Calculated properties

crystal; space group; system; method; volume [Å³ per atom]; experiment
SnSi3; Cmcm; -2% biaxial strain in the (001) plane; r2SCAN meta-GGA; 23; -
ordered Mg0.5Zn0.5O; R3m, no. 160; under an applied pressure of 4 GPa; r2SCAN+D4; 11; -
nickel carbide; R-3c, no. 167; -; r2SCAN meta-GGA; 10; -
CaMgGe2P4; I-4, no. 82; -; PET-OMat-S (machine-learned potential); 23; -
VW3GeSi7; P4mm, no. 99; -; vdW-DF3-opt2; 14; -
InSbSe2Te; Cm, no. 8; -; r2SCAN+D3(BJ); 28; -
HgPtTaLi; F-43m, no. 216; -; PET-OMat-S (machine-learned potential); 16; -
SrRbCO3F; P-6m2, no. 187; -; GGA-PBEsol; 16; volume 16.65 Å³/atom (293 K, diffraction)